Calculated properties

formula & space group & case & method & result & observed \\
\hline
TaCuB4 & P6/mmm, #191 & - & PBEsol, harmonic & lowest zone-centre optic phonon wavenumber calculated with PBEsol (negative when imaginary) -98 cm^-1; highest zone-centre vibrational frequency in PBEsol neglecting LO–TO splitting 898 cm^-1; minimum phonon wavenumber over wave vectors that double the unit cell (DFT-PBEsol, negative when imaginary) -91 cm^-1; PBEsol frequency of the most unstable phonon mode (negative, or 0 if no mode is unstable) -98 cm^-1; PBEsol highest phonon frequency ω_max 908 cm^-1 & - \\
LiAlS2 & Pmc21, #26 & - & r2SCAN meta-GGA & E_form -1.5 eV atom⁻¹ & - \\
CuAsTe & P21/m, #11 & - & r²SCAN, for the best-conducting or the mean polarisation & energy ħω_pl of the lowest plasma resonance (highest-conductivity or mean polarisation) 16.79 eV & - \\
MoO2F2 & R3 & - & r2SCAN meta-GGA & calculated density 3.33 g/cm^3; decomposition energy (negative if stable) 47 meV atom⁻¹; cohesive energy of the solid 4.99 eV atom⁻¹ & MoO2F2 (phase not stated): density = 3.49 g/cm³ (298 K) \\
TaOCl2 & C2/m, #12 & - & r²SCAN, of the electrons alone, at long wavelengths & refractive index 2.113; birefringence Δn 0.554 & - \\
Cs2Rb2MoO5 & C2, #5 & - & HSE06 hybrid DFT & calculated band-gap energy 4.2 eV & - \\
Cd2PI & Pna21 & - & r2SCAN meta-GGA & net magnetization 0.0 μ_B/atom & - \\
LiSnBr3 & R3c & - & r²SCAN+rVV10 & elastic shear modulus 5.7 GPa; modulus of elasticity 15.4 GPa & - \\
YAl2Si2 & P-3m1 & - & r2SCAN meta-GGA & mean atomic volume 20 A^3/atom & volume = 20.06 Å³/atom (diffraction) \\
CsBiHgSe3 & Cmcm, #63 & - & r²SCAN, of the electrons alone & birefringence Δn 0.951; refractive index 2.841 & - \\
Li2CoBeP2 & P-4m2 & - & r2SCAN meta-GGA & mean atomic volume 13 A^3/atom & - \\
LiMgIn2 & I4/mmm, #139 & - & r2SCAN meta-GGA & calculated density 5.06 g/cm^3; decomposition energy (negative if stable) 13 meV atom⁻¹; cohesive energy of the solid 2.27 eV atom⁻¹; electronic density of states at the Fermi level N(EF) 0.31 per eV per atom & - \\
FeAs2P2 & C2221, #20 & - & HSE06 hybrid DFT & calculated smallest direct band-gap energy Eg,dir 1.71 eV & - \\
Li3Cu4CoO8 & C2/m, #12 & - & r2SCAN meta-GGA & net magnetization 0.1 μ_B/atom & - \\
Ta4VWRu2 & I4/mmm, #139 & - & r²SCAN+rVV10 & mean atomic volume 16 A^3/atom & - \\
RuAsTe & P21/c, #14 & - & r2SCAN meta-GGA & calculated density 8.43 g/cm^3; decomposition energy (negative if stable) -50 meV atom⁻¹; cohesive energy of the solid 4.29 eV atom⁻¹ & density = 8.58 g/cm³ (arsenopyrite type, 298 K, X-ray density) \\
NaAgSb & P4/nmm, #129 & - & r2SCAN meta-GGA & E_form -0.3 eV atom⁻¹ & - \\
InGaBr4 & Pnna & - & r²SCAN+rVV10 & net magnetization 0.0 μ_B/atom & - \\
TiHg4 & Im-3m & - & GGA-PBEsol & mean atomic volume 26 A^3/atom & - \\
Tl4V2O7 & R-3m, #166 & - & r²SCAN+rVV10 & conduction-band effective mass 1.19 m0 & - \\
MoSb2O6 & Fmm2, #42 & - & r²SCAN+rVV10 & E_form -1.8 eV atom⁻¹ & - \\
Pd3ZnIn2 & P-3m1 & - & r2SCAN meta-GGA & net magnetization 0.0 μ_B/atom & - \\
monoclinic Ba2BiSbO6 & - & - & HSE06 hybrid DFT & calculated band-gap energy 2.8 eV & - \\
LiCuSb & F-43m & species: O2 & r2SCAN meta-GGA & energy liberated on incorporation of O2 7.68 eV per molecule; O2 uptake by weight in the first reaction step 4.2 % & - \\